barium scandium tantalum oxide Ba2ScTaO6 (space group Fm-3m), lattice parameters set to Ba2YTaO6 values | DFT-PBEsol (remark: without LO-TO splitting) | top optical phonon: 730 cm-1
copper indium gallium oxide Cu2InGaO4 (space group P-6m2), uniaxial [0001] strain of -0.75% | DFT-PBE (remark: without LO-TO splitting) | top optical phonon: 703 cm-1
indium aluminum gallium oxide InAl2GaO6 (space group R3) | DFT (r2SCAN) (remark: without LO-TO splitting) | top optical phonon: 705 cm-1
tantalum(III) nitride (space group P63mc) | DFT (r2SCAN) (remark: without LO-TO splitting) | top optical phonon: 656 cm-1
Sn2CO2 (space group I-4m2) | PBE+D3(BJ) (remark: without LO-TO splitting) | top optical phonon: 630 cm-1
LaAgZnAs2 (space group P3m1), +5.4% shear strain between [1-100] and [0001] | MACE-MPA-0 (machine-learned potential) (remark: without LO-TO splitting) | top optical phonon: 178 cm-1
titanium(IV) oxide (space group P42/nmc), lattice parameters set to ZrO2 values | DFT-PBEsol (remark: without LO-TO splitting) | top optical phonon: 562 cm-1; vs experimental value: unstrained TiO2 (rutile, P42/mnm): highest zone-centre phonon 826 cm⁻¹ (single crystal, B2g mode)
zinc-blende InAs (space group F-43m), +2.25% biaxial strain in the (110) plane | DFT (r2SCAN) (remark: without LO-TO splitting) | top optical phonon: 204 cm-1; vs experimental value: unstrained InAs (F-43m): highest zone-centre phonon 221.8 cm⁻¹ (polycrystal, 295 K, micro-Raman)
rubidium lithium hydride RbLiH2 (space group P4/mmm) | DFT-PBE (remark: without LO-TO splitting) | top optical phonon: 890 cm-1
Hf2TaTiO8 (space group P-4m2) | MACE-MPA-0 (machine-learned potential) (remark: without LO-TO splitting) | top optical phonon: 690 cm-1
BiSbI6, sheet | PET-OMat-S (machine-learned potential) (remark: without LO-TO splitting) | top optical phonon: 155 cm-1
BiRuFe2O6 (space group R3) | SevenNet-l3i5 (machine-learned potential) (remark: without LO-TO splitting) | top optical phonon: 544 cm-1
zinc-blende gallium monoarsenide (space group F-43m), ε_biax = +3% in the (001) plane | revPBE (remark: without LO-TO splitting) | top optical phonon: 241 cm-1; vs experimental value: unstrained GaAs (F-43m): highest zone-centre phonon 268.2 cm⁻¹ (far-infrared ellipsometry)
lanthanum rhodium silicide LaRhSi3 (space group I4mm), [100]–[001] shear strain: +2.4% | PET-MAD-S 1.6 (machine-learned potential) (remark: without LO-TO splitting) | top optical phonon: 340 cm-1
Zn2SSe (space group P3m1), P = 1 GPa | r²SCAN+D3(BJ) (remark: without LO-TO splitting) | top optical phonon: 345 cm-1
tantalum vanadium carbide Ta3VC4 (space group C2/m) | PET-OMat-S (machine-learned potential) (remark: without LO-TO splitting) | top optical phonon: 718 cm-1
ε-titanium(II) hydride (space group I4/mmm), ε_biax = -0.8% in the (001) plane | vdW-DF2 (remark: without LO-TO splitting) | top optical phonon: 1308 cm-1
Mg3SeTe2 (space group P3m1) | MACE-MPA-0 (machine-learned potential) (remark: without LO-TO splitting) | top optical phonon: 280 cm-1
Li2BiSbF12 (space group P-1) | DFT-PBEsol (remark: without LO-TO splitting) | top optical phonon: 609 cm-1
rock-salt vanadium(IV) carbide (space group Fm-3m), P = 6 GPa | DFT-PBE (remark: without LO-TO splitting) | top optical phonon: 562 cm-1
GeSi2 (space group P-3m1), uniaxial [1-100] strain of -1.2% | DFT-PBEsol (remark: without LO-TO splitting) | top optical phonon: 491 cm-1
rock-salt zinc monoxide (space group Fm-3m) | DFT-PBE (remark: without LO-TO splitting) | top optical phonon: 210 cm-1; vs experimental value: ZnO (P63mc): highest zone-centre phonon 552 cm⁻¹ (the silent B1 mode, at 10 K, by inelastic neutron scattering, on a single crystal)
barium cadmium phosphide BaCd2P2 (space group P-3m1) | PET-OMat-S (machine-learned potential) (remark: without LO-TO splitting) | top optical phonon: 245 cm-1; vs experimental value: highest zone-centre phonon 262 cm⁻¹ (powder, Raman)
lithium silver oxide LiAgO (space group R3m) | MACE-MPA-0 (machine-learned potential) (remark: without LO-TO splitting) | top optical phonon: 520 cm-1
titanium orthosilicate (space group P2), uniaxial [001] strain of +3% | SevenNet-l3i5 (machine-learned potential) (remark: without LO-TO splitting) | top optical phonon: 1089 cm-1
zinc silicon nitride (space group R3m), ε_biax = +1.6% in the (0001) plane | PET-OMAD-S (machine-learned potential) (remark: without LO-TO splitting) | top optical phonon: 990 cm-1
zirconium(IV) oxide (space group P42/nmc), P = 7.5 GPa | PET-OMat-S+D3(BJ) (machine-learned potential) (remark: without LO-TO splitting) | top optical phonon: 670 cm-1; vs experimental value: ZrO2 (tetragonal, P42/nmc) at ambient pressure: highest zone-centre phonon 648 cm⁻¹ (powder, Raman spectroscopy)
PdTe2 (space group Pa-3), at 4 GPa | DFT-PBE (remark: without LO-TO splitting) | top optical phonon: 169 cm-1
B2 ruthenium monoaluminide (space group Pm-3m), P = 2 GPa | SCAN (remark: without LO-TO splitting) | top optical phonon: 343 cm-1
K3Cl2Br (space group I4/mmm), uniaxial [110] strain of +2% | DFT-PBEsol (remark: without LO-TO splitting) | top optical phonon: 147 cm-1
intermetallic NbFe6Sn6 (space group P6/mmm) | SevenNet-0 (machine-learned potential) (remark: without LO-TO splitting) | top optical phonon: 263 cm-1
gamma-Si3N4 (space group Fd-3m) | DFT-PBEsol (remark: without LO-TO splitting) | top optical phonon: 953 cm-1; vs experimental value: Si3N4 (P63/m): highest zone-centre phonon 1047 cm⁻¹ (Raman)